First-principles data

With DFT (r2SCAN), we obtain for cubic La3Cu3Sb4 [No. 220] a computed band gap of 0.41 eV.

Calculations on rhombohedral calcium uranate with hybrid DFT (HSE06) yield a computed band gap of 3.80 eV.

Calculations on monoclinic Ni3V2O8 (nickel orthovanadate) [No. 14] with hybrid DFT (HSE06) yield a computed band gap of 4.16 eV. When Ni3V2O8 (Kagome staircase, commensurate antiferromagnetic state, Cmce) is measured, the band gap is 2.35 eV (single crystal, 1.6 K, optical absorption).

With hybrid DFT (HSE06), we obtain for stibnite-type BiSbSe3 a computed band gap of 1.39 eV.

With hybrid DFT (HSE06), we obtain for monoclinic Cu2Mo4O13 [No. 13] a computed band gap of 2.07 eV.

With r2SCANh, we obtain for Lu15MgTi7VO40 [P1] a computed band gap of 3.39 eV.

Calculations on monoclinic CsAsS3 [No. 12] with hybrid DFT (HSE06) yield a computed band gap of 2.33 eV.

Calculations on cubic Zn3Ga10Ge3P16 [No. 218] with hybrid DFT (HSE06) yield a computed band gap of 2.15 eV.

With GW (G0W0 from r2SCAN), we obtain for monoclinic Pb3HfO8 [No. 13] (start: r²SCAN) a computed band gap of 1.78 eV.

Calculations on hexagonal LiSr2BiTe [No. 194] with hybrid DFT (HSE06) yield a computed band gap of 1.50 eV.

With DFT (r2SCAN), we obtain for monoclinic GdMg11AlSi11O36 [No. 6] a computed band gap of 5.16 eV.

With hybrid DFT (HSE06), we obtain for Y3AuO6 [C2/m] a computed band gap of 3.45 eV.

Calculations on monoclinic Cs2Mg3HfSe6 [No. 14] with hybrid DFT (HSE06) yield a computed band gap of 2.70 eV.

With hybrid DFT (HSE06), we obtain for Ca7Sb8O27 [R3m] a computed band gap of 0.80 eV.

Calculations on orthorhombic Mg10Cd4SnTe16 [No. 28] with hybrid DFT (HSE06) yield a computed band gap of 1.81 eV.

Calculations on orthorhombic BaCePd2 [No. 59] with DFT (r2SCAN) yield a computed band gap of 0.00 eV.

Calculations on Bi2O3 [P-1] with hybrid DFT (HSE06) yield a computed band gap of 3.49 eV. As measured, Bi2O3 (phase not stated) has a band gap of 2.8 eV (n-type).

With hybrid DFT (HSE06), we obtain for monoclinic B2SO6 [No. 12] a computed band gap of 8.08 eV.

Calculations on monoclinic AsSe2 [No. 12] with DD-r2SCANH with spin-orbit coupling yield a computed band gap of 1.16 eV.

With DFT (r2SCAN), we obtain for Li2CaMgAl2N4 [P1] a computed band gap of 3.68 eV.

With HSEsol, we obtain for rhombohedral Sn2W3O8 [No. 160] a computed band gap of 2.31 eV.

Calculations on SnS2 [Fd-3m] with r2SCAN+rVV10 yield a computed band gap of 1.46 eV. Experimentally, SnS2 (CdI2 type, berndtite, P-3m1) has a band gap of 2.2 eV.

With DFT (r2SCAN), we obtain for monoclinic barium iridate [No. 12] a computed band gap of 0.00 eV. In experiments on BaIrO3 (9R, C2/m), the optical gap is 0.15 eV (single crystal, approximate, gap opening below the 180 K magnetic transition).

With hybrid DFT (HSE06), we obtain for rhombohedral BaSr2(AsO4)2 [No. 166] a computed band gap of 6.10 eV.

Calculations on KBiTe2 [R-3m] with hybrid DFT (HSE06) yield a computed band gap of 1.65 eV.

Calculations on cubic perovskite rubidium tantalate with hybrid DFT (HSE06) yield a computed band gap of 3.46 eV.

With hybrid DFT (HSE06), we obtain for orthorhombic YHfTaO6 [No. 19] a computed band gap of 5.84 eV.

Calculations on CeFe2P2 [I4/mmm] with DFT (PBEsol) yield a computed band gap of 0.00 eV.

With DFT (r2SCAN), we obtain for rhombohedral Hf6Pd4Pt3Ge4As3 [No. 146] a computed band gap of 0.00 eV.

With hybrid DFT (HSE06), we obtain for monoclinic BeAl2SiP4 [No. 7] a computed band gap of 2.08 eV.

With hybrid DFT (HSE06), we obtain for rhombohedral lanthanum tungsten nitride a computed band gap of 1.98 eV. Experimentally, it has a band gap of 1.2 eV (powder).

Calculations on orthorhombic RbKBa4SbAsO2 [No. 51] with hybrid DFT (HSE06) yield a computed band gap of 0.96 eV.